{"formula": "Hf2TiNb3N6", "sg": "P3m1, #156", "case": "+3% uniaxial strain along [11-20]", "xc": "PET-OMAD-S (machine-learned potential)", "volume [Å³ per atom]": 10.7}
{"formula": "matlockite-type BaFCl", "sg": "P4/nmm, #129", "experimental value": "volume 23.25 Å³/atom (diffraction)", "xc": "PBE", "volume [Å³ per atom]": 24.1}
{"formula": "Ta2Al3C4", "sg": "P6_3/mmc, #194", "case": "+2% biaxial strain in the (11-20) plane", "xc": "PBEsol", "volume [Å³ per atom]": 11.4}
{"formula": "AgAuBr2", "sg": "P3m1, #156", "case": "at 1 GPa", "xc": "PET-MAD-S 1.6+D3(BJ) (machine-learned potential)", "volume [Å³ per atom]": 25.7}
{"formula": "TaVC2", "sg": "P6_3mc, #186", "xc": "LDA", "volume [Å³ per atom]": 11.7}
{"formula": "CoNi", "sg": "Fd-3m, #227", "xc": "PBEsol", "volume [Å³ per atom]": 10.3}
{"formula": "Hf2TiMoSi4", "sg": "Pmmm, #47", "case": "at 3 GPa", "xc": "PET-OMAD-S (machine-learned potential)", "volume [Å³ per atom]": 15.3}
{"formula": "Na2SnWO6", "sg": "R-3, #148", "case": "-1.5% biaxial strain in the (0001) plane", "xc": "PBEsol", "volume [Å³ per atom]": 11.6}
{"formula": "Cd5ZnO6", "sg": "P-3m1, #164", "case": "at 10 GPa", "xc": "MACE-MPA-0+D3(BJ) (machine-learned potential)", "volume [Å³ per atom]": 11.9}
{"formula": "Li8BaSrB4O12", "sg": "Cmmm", "xc": "PBE", "volume [Å³ per atom]": 11.4}
{"formula": "GeHf3O8", "sg": "Pmmm, #47", "xc": "PBE", "remark": "doubtful", "volume [Å³ per atom]": 12.2}
{"formula": "Li", "sg": "Fm-3m", "experimental value": "volume 21.35 Å³/atom (diffraction)", "xc": "MEAM (force field)", "volume [Å³ per atom]": 21.3}